| compound | space group | case | functional | remark | result | experiment |
|---|---|---|---|---|---|---|
| AgVF6 (silver vanadium fluoride) | R-3, No. 148 | - | TM | doubtful | mean electron effective mass 2.88 m_e | - |
| LuCu6Se8 (lutetium copper selenide) | Fm-3m, No. 225 | - | DFT-r2SCAN | - | volume 26 Å³/atom | - |
| Ga2B2As3Sb | P3m1, No. 156 | - | PET-OMat-S (machine-learned potential) | - | bulk modulus 73 GPa | - |
| TlSbTe2 | R-3m, No. 166 | at 3 GPa | DFT-r2SCAN | - | lattice constant a 4.379 Å; lattice constant c 22.88 Å; density 7.622 g/cm³; mean distance to the nearest neighbour 3.113 Å; shortest distance from Te to its first shell of neighbours 3.056 Å; longest distance from Te to its first shell of neighbours 3.284 Å | TlSbTe2 (R-3m) at ambient pressure: a = 4.425, c = 23.303 Å (diffraction), density = 7.26 g/cm³ |
| LaGa2 | P6/mmm | -3.6% biaxial strain in the (11-20) plane | DFT-PBEsol | - | volume 22 Å³/atom | unstrained LaGa2 (P6/mmm): volume = 23.72 Å³/atom (293 K, diffraction) |
| ZnS (zinc sulfide) | P3m1, No. 156 | +2% biaxial strain in the (10-10) plane | DFT-r2SCAN | - | lattice constant c 31.74 Å; density 4.042 g/cm³; mean distance to the nearest neighbour 2.340 Å; shortest distance from S to its first shell of neighbours 2.339 Å; longest distance from S to its first shell of neighbours 2.365 Å; strain normal to the (10-10) plane -1.590 % | unstrained ZnS (wurtzite, P63mc): density = 4.1 g/cm³ (300 K) |
| C4H21NO6 | P21/m | at 1 GPa | rVV10 | - | theoretical band gap 4.3 eV | - |
| Cd3Zn2Te5 (cadmium zinc telluride) | Cm, No. 8 | - | DFT-r2SCAN | - | lattice constant a 14.97 Å; lattice constant b 4.495 Å; lattice constant c 11.05 Å; density 5.668 g/cm³; mean distance to the nearest neighbour 2.705 Å; β of the conventional cell 119.4 ° | - |
| KTlCl4 (potassium thallium chloride) | I4_1/a, No. 88 | +3% biaxial strain in the (100) plane | DFT-HSE06 | - | theoretical smallest direct gap 3.823 eV; energy relative to the unstrained cell 2.102 meV/atom; mean in-plane stress, positive in tension 0.386 GPa | - |
| TiPdGe (titanium palladium germanide) | P-6m2, No. 187 | - | DFT (LDA) | - | density of states within about 0.2 eV of the Fermi level 0.573 states/eV per atom; mean Fermi velocity 3.421 10⁵ m/s | - |
| Pb-Bi compound Pb7Bi2 | P-31m, No. 162 | -2.4% biaxial strain in the (0001) plane | DFT-HSE06 | - | theoretical band gap 0.0 eV | - |
| CaB6 (calcium boride) | Pm-3m, No. 221 | - | DFT-PBEsol | - | longitudinal speed of sound in a polycrystal 10.33 km/s; transverse speed of sound in a polycrystal 5.819 km/s; elastic Debye temperature 893.4 K | Debye temperature = 1085 K |
| SrSn2NiF8 (strontium tin nickel fluoride) | P2/m, No. 10 | - | HISS | doubtful | hole mass (harmonic mean over directions) 1.233 m_e | - |
| CsVCl3 (cesium vanadium chloride) | P6_3/mmc, No. 194 | +1.5% biaxial strain in the (0001) plane, other dimensions held | PBEsol+U | doubtful | net magnetic moment 0.6 μB/atom | - |
| Pt6Se (platinum selenide) | R-3m, No. 166 | - | GFN1-xTB (tight binding) | without LO-TO splitting | highest zone-center phonon frequency 153 cm-1 | - |
| SnO2 | P21 | - | HSE06+BSE | - | binding energy of the lowest direct exciton 0.938 eV; energy of the lowest bright exciton 2.779 eV; refractive index at 589 nm with excitons 1.982 | SnO2 (P42/mnm): exciton binding = 0.03 eV (from the exciton spectra), refractive index = 2 (mean index) |